First-principles data

| Formula | Symmetry | Case | Functional | Result | experiment |
|---|---|---|---|---|---|
| Ta2AlC | P6_3/mmc | - | DFT-LDA | B_0 214 GPa | bulk modulus 251 GPa (by compression in a diamond-anvil cell) |
| hcp Cd | - | - | r2SCAN+rVV10 | volumetric mass density 8.72 g/cm³; E_coh 1.33 eV per atom; DOS at E_F 0.224 per eV per atom | density 8.65 g/cm³ (hcp, 293 K), cohesive energy 112 kJ/mol (hcp, atomisation energy) |
| Nd8Cr7RhO24 | P-1 | - | r2SCAN+U | G-modulus 93 GPa; elastic modulus 242 GPa | - |
| NiSnP (100) | P2_1/c | spin-unpolarized | r2SCAN meta-GGA | specific surface energy 0.79 J/m^2 | - |